FeCo2Al4 (space group I4/mmm); r2SCAN; volume per atom 13.0 Å3/atom
InVO4 (space group Cmcm); PBE0; volume per atom 13.6 Å3/atom; vs experiment: volume 13.53 Å³/atom (diffraction)
Cu2 Te3 Zr1 (space group C2/m); r²SCAN+rVV10; volume per atom 24.8 Å3/atom
LiCd2InSe4 (space group Cm); r2SCAN; volume per atom 27.6 Å3/atom